Simulation summary

hexagonal GaN by hybrid DFT (HSE06) -> bulk modulus 199 GPa [experiment: bulk modulus 210 GPa (isotropic average of measured elastic constants)]
BaCuSF (space group P4/nmm, #129) by MS2 -> lattice constant a 4.075 Å, lattice constant c 9.035 Å [experiment: a = 4.123, c = 9.033 Å]
rutile CrO2 by HSEsol -> energy of formation -2.00 eV per atom [experiment: formation enthalpy -590 kJ/mol (298 K)]
EuTiO3 (space group Pm-3m) by DFT (r2SCAN) -> spin moment of Eu 6.62 μB
Pb2VO2(SeO3)2Cl (space group P21, #4) by SCAN -> volume 15.7 Å³ per atom [experiment: volume 15.75 Å³/atom (293 K, diffraction)]
Heusler Ni2TiGa (space group Fm-3m) by PET-OMat (a learned potential that was trained on PBE), at its own relaxed structure and not DFT's -> volume 12.7 Å³ per atom [experiment: volume 12.71 Å³/atom (diffraction)]
CrB-type NbB by PBE0 -> energy of formation -0.96 eV per atom
Tl2S (space group R3, #146) by vdW-DF3-opt2 -> energy of formation -0.36 eV per atom [experiment: Tl2S (R-3): formation enthalpy -97.1 kJ/mol, or -0.335 eV/atom (298 K)]